According to r2SCAN, the (100) surface of YNiSi₃ in Cmmm, #65 (film 5.8 angstroms in thickness) (remark: doubtful: it includes the strain energy of another functional's geometry) has a surface energy σ of 1.6 J/m2. At the SevenNet-0 (machine-learned potential) level, the (010) surface of C54 TiGe₂ in Fddd, #70 (film 6.4 angstroms in thickness) shows a surface energy σ of 0.8 J/m2. According to PBE, the (010) surface of Ga₂Al₃NP₄ in Cm, #8 (film 7.4 angstroms in thickness) has a CBM depth below vacuum of 4.1 eV. At the r²SCAN+rVV10 level, the (001) surface of V₂Cl in C222, #21 (film 11.5 angstroms in thickness) shows a N(E) within ~0.2 eV of EF of 1.532 states/eV per atom. At the r2SCAN level, NaPt₃B in P6/mmm, #191 shows a cell parameter a of 5.559 Å and a c-axis lattice parameter of 5.523 Å. Measurements on it find a = 5.547, c = 5.504 Å (diffraction). According to MACE-MPA-0+D3(BJ) (machine-learned potential), Sᵢ⁰ in ordered Sb₂S₁.₅Te₁.₅ in P-1, #2 (30 atoms per supercell, pure elements as reference) has an E_form of 1.5 eV. At the HSE06@PBE level, the (11-20) surface of ordered AlP₀.₅Sb₀.₅ in P3m1, #156 (film 14.3 angstroms in thickness) shows a CBM depth below vacuum of 3.7 eV. At the PBE+D3(BJ) level, the (110) surface of MgAgSb in F-43m (4.6 Å film) (remark: doubtful: it includes the strain energy of another functional's geometry) shows a surface energy σ of 0.9 J/m2. At the PBEsol level, Al_Ti⁰ (site 2 of 3) in Ti₃Co₄Al₅ in Pm, #6 (24-site supercell) shows a N(E) within ~0.4 eV of EF of 0.683 states/eV per atom. According to PBEsol+D3(BJ), Ga2SeS in P3m1 has an atomic volume of 22 A^3/atom. According to PBEsol, tetragonal rutile SnO₂ (remark: doubtful: it includes the strain energy of another functional's geometry) has a ΔEf of -1.8 eV atom⁻¹. Experiment gives it a formation enthalpy of -138.8 kcal/mol, or -2.006 eV/atom (rutile). At the LDA level, the (001) surface of wolframite-type ScTaO4 in P2/c (5.1 Å film) shows a CBM depth below vacuum of 4.4 eV. At the PBEsol level, a two-dimensional crystal of Zr₂Sn₂S₄Te₃Se shows a calculated Eg of 0.0 eV. At the PBE level, a neutral Ru vacancy (site 1 of 2) in WMoRu6 in P-6m2 (24-atom cell) shows a N(E) within ~0.4 eV of EF of 1.016 states/eV per atom. According to PBE+D3(BJ), CuO in P4₂/mmc, #131 has a N(E) within ~0.2 eV of EF of 0.534 states/eV per atom and a Fermi-surface average of vF of 3.138 10⁵ m/s. According to PBEsol, the (11-20) surface of ordered Zr₀.₅Ti₀.₅N in P-6m2, #187 (film 7.7 angstroms in thickness) has a surface energy σ of 2.9 J/m2. According to PBE, a two-dimensional crystal of HfZrSeS₃O₂ (remark: doubtful: the cell and its end members may not have kept one structure) has an enthalpy of mixing from the two-dimensional end members HfZrSeS₅ and HfZrSeO₅ of the same structure type of 149.8 meV per atom. At the HSE06@PBE level, 2H-WTe₂ shows a calculated Eg of 1.2 eV. In experiments on WTe2 (1T' monolayer, Pmn21), the band gap is 0.06 eV (monolayer, film, doped, ARPES). According to MACE-MPA-0 (machine-learned potential), ScAlO₃ in R32, #155 has a compression modulus of 190 GPa. Measurements on ScAlO3 (Pnma) find a bulk modulus of 218 GPa (isothermal equation of state from diffraction to 5.2 GPa). At the LDA level, the (11-20) surface of ilmenite-type ZnGeO₃ (film 5.0 angstroms in thickness) shows a CBM depth below vacuum of 5.5 eV. According to LDA, the (110) surface of chalcopyrite CuInSe2 in I-42d (8.1 Å film) has an ionization potential of 5.3 eV. When CuInSe2 (I-42d) is measured, the ionisation energy is 5.65 eV (single crystal, (011) face, photoelectron spectroscopy). At the PBEsol level, CsKGeF₆ in P3m1, #156 shows a Hill-averaged shear modulus GH of 8.85 GPa, a Hill Young's modulus EH of 22.12 GPa, a highest Gamma-point phonon wavenumber of the calculated cell of 575.2 cm⁻¹, a νH of 0.249, a longitudinal wave velocity of the polycrystalline aggregate of 2.636 km/s and a transverse wave speed cT in a polycrystalline solid of 1.523 km/s. At the PBEsol level, the (110) surface of TiTaRu2 in P4/mmm (6.5 Å film) shows a surface energy σ of 2.6 J/m2. According to vdW-DF-cx, a sheet of WMoS2Se2 in Pm (3 layers) (remark: doubtful) has a CBM depth below vacuum of 5.7 eV.